Q: What does DFT-r2SCAN give for Ag2Hg (P6/mmm)?
A: The DOS within ~0.2 eV of EF is 0.308 states/eV per atom.

Q: What does PBE+U give for Ba6VMn3O14 (No. 38)?
A: The formation energy from the elements is -2.7 eV per atom.

Task: estimate the WC result for B4 MgO (sheared by +2.25% between the [1-100] and [11-20] axes).
Answer: calculated direct band gap 3.373 eV
In the lab, unstrained MgO (rock-salt, Fm-3m) shows a band gap of 7.8 eV (approximate).

Task: estimate the DFT-PBE result for Lu2TaNbO8 (No. 3) (-2.25% [100] uniaxial strain, lateral dimensions fixed).
Answer: orientationally averaged effective hole mass (harmonic average) 1.833 m_e, total energy per atom referenced to zero strain 6.419 meV atom⁻¹ and σ_uniaxial (tensile > 0) -7.106 GPa

Task: estimate the DFT-PBEsol result for Ti2VCN2 (No. 12) (C2/m atomic arrangement).
Answer: formation energy from the elements -1.4 eV per atom

Task: estimate the MACE-MPA-0 (machine-learned potential) result for NaBaZrBiO6 (P4/nmm) (-1% uniaxial strain along [110]).
Answer: total energy per atom referenced to zero strain 1.204 meV atom⁻¹ and σ_uniaxial (tensile > 0) -2.577 GPa

Q: What does MACE-MPA-0 (machine-learned potential) give for TaNbN2 (Ama2) (-1.6% biaxial strain in the (100) plane)?
A: The V/N is 11 Å³ per atom.

Q: What does PET-OMat-S (machine-learned potential) give for NbRuO4 (No. 65)?
A: The softest optical mode frequency at q = 0 (negative if unstable) is -84.64 cm^-1.

Task: estimate the DFT-PBE result for ScGaO3 (No. 155) (+2.4% equibiaxial strain in (0001)).
Answer: softest optical mode frequency at q = 0 (negative if unstable) 150.9 cm^-1

Q: What does DFT-r2SCAN give for Ti3NiSi4 (No. 6)?
A: The DOS within ~0.2 eV of EF is 0.547 states/eV per atom.

Q: What does SevenNet-l3i5 (machine-learned potential) give for ZrTiSi2 (Pmc21) (+2.4% biaxial strain in the (001) plane)?
A: The total energy per atom referenced to zero strain is 13.06 meV atom⁻¹ and the mean in-plane stress (negative in compression) is 5.106 GPa.

Task: estimate the DFT-PBEsol result for wurtzite MgS (No. 186) (-0.8% equibiaxial strain in (0001)).
Answer: softest optical mode frequency at q = 0 (negative if unstable) 82.32 cm^-1, ε∞ (isotropic average) 4.114, n∞ (orientational average) 2.028 and birefringence n∥ − n⊥ relative to the optic axis 0.027
In the lab, unstrained MgS (Fm-3m) shows a refractive index of 2.271 (at 589 nm, 298 K). In the lab, unstrained MgS (rock salt, Fm-3m) shows an electronic permittivity of 5.1.

Task: estimate the DFT-PBE result for fluorite-type Al2Cu (Fm-3m).
Answer: DOS within ~0.2 eV of EF 0.282 states/eV per atom, Fermi-surface average of vF 11.40 10⁵ m/s, polycrystalline shear modulus in the Voigt-Reuss-Hill approximation 55.63 GPa, Hill Young's modulus EH 140.4 GPa, elastic stiffness coefficient c11 160.7 GPa and elastic stiffness coefficient c12 67.27 GPa
Experimentally, Al2Cu (I4/mcm) has a shear modulus of 41.4 GPa (4.2 K, ultrasonic pulse-echo). Experimentally, Al2Cu (body-centred tetragonal, I4/mcm) has a Young's modulus of 105 GPa.

Task: estimate the DFT-r2SCAN result for NaSb (No. 14) ((100) in-plane biaxial strain of -2.4%, no out-of-plane cell relaxation).
Answer: calculated VBM–CBM gap 0.7 eV
In experiments on unstrained NaSb (monoclinic, P21/c), the band gap is 0.8 eV (approximate).

Q: What does DFT-r2SCAN give for CaFeSi2O6 (C2/c) (spins alternating (001) planes)?
A: The calculated direct band gap is 1.177 eV.

Task: estimate the PBE+D3(BJ) result for Ta2SiS2 (No. 166) (-0.5% equibiaxial strain in (0001)).
Answer: DOS within ~0.2 eV of EF 0.358 states/eV per atom, total energy per atom referenced to zero strain 0.603 meV atom⁻¹ and mean in-plane stress (negative in compression) -0.988 GPa